DFT results

Q: What does PET-OMat-S (machine-learned potential) give for rhombohedral SnMn2CdO6 (R3) (remark: without LO-TO splitting)?
A: The highest-frequency Γ mode without LO–TO splitting is 566 cm^-1.

Task: estimate the DFT-PBEsol result for Sr7CaP4 (R3m).
Answer: min. optical phonon freq. at Γ (imag. as negative) 63.25 cm^-1

Q: What does PET-OMAD-S (machine-learned potential) give for cubic TaAu3Se4 (P-43m)?
A: The G_Hill is 17.45 GPa, the isotropic Young's modulus in the Voigt–Reuss–Hill (VRH) scheme is 44.87 GPa, the C11 is 63.63 GPa, the C12 is 20.59 GPa, the C44 is 15.16 GPa and the Hill-averaged Poisson ratio is 0.286.

Q: What does DFT-PBEsol give for cubic InRu2Hf (Fm-3m)?
A: The calculated energy gap is 0.00 eV.

Task: estimate the rev-vdW-DF2 result for tetragonal AlPt2MgCa (I-4m2) (remark: doubtful: it includes the strain energy of another functional's geometry).
Answer: ΔHf -0.87 eV per atom

Task: estimate the DFT-PBEsol result for orthorhombic AlZn2Ba2 (Immm).
Answer: Debye temperature from elastic constants 197.6 K

Q: What does DFT-PBEsol give for tetragonal Co3HfSc2 (P4/mmm)?
A: The average volume per atom is 14.8 Å³/atom.

Task: estimate the DFT-PBEsol result for AgInSe2 (R-3m) (+1.5% biaxial strain in the (11-20) plane, other dimensions held).
Answer: D(E) averaged from about 0.2 eV below to about 0.2 eV above EF 0.383 states/eV per atom, average band velocity magnitude at EF 4.462 10⁵ m/s, strain energy 4.745 meV/atom and mean in-plane stress σ∥ (positive = tensile) 2.237 GPa

Experimentally, unstrained AuV3 (Pm-3m) has a volume of 15.57 Å³/atom (diffraction).
Q: What does MACE-MPA-0 (machine-learned potential) give for A15 AuV3 (biaxial ε∥ = +2.4%, (001) plane)?
A: The average volume per atom is 14.9 Å³/atom.

Q: What does r²SCAN+rVV10 give for GeSiC (P3m1) (at 6 GPa)?
A: The calculated energy gap is 0.00 eV.

Q: What does DFT-r2SCAN give for hexagonal Al2AgPdTi2 (P-6m2)?
A: The average volume per atom is 15.8 Å³/atom.

Q: What does WC give for cubic AlCuNiZr (F-43m)?
A: The D(E) averaged from about 0.2 eV below to about 0.2 eV above EF is 0.441 states/eV per atom and the average band velocity magnitude at EF is 3.715 10⁵ m/s.

Task: estimate the DFT-HSE06 result for La6SnPbO4 (Cmmm) (remark: doubtful: the cell and its end members may not have kept one structure).
Answer: energy relative to the composition-weighted average of La3SnO2 and La3PbO2 in their I4/mmm forms 0.039 meV/atom

Q: What does DFT-HSE06 give for Co3SiAl2 (P4/mmm)?
A: The calculated energy gap is 0.00 eV.

Q: What does DFT-PBEsol give for orthorhombic ScY2 (Cmcm)?
A: The average volume per atom is 28.6 Å³/atom.

Q: What does DFT-r2SCAN give for orthorhombic ThCs2Br3Cl2I (Fmm2)?
A: The ΔHf is -2.24 eV per atom.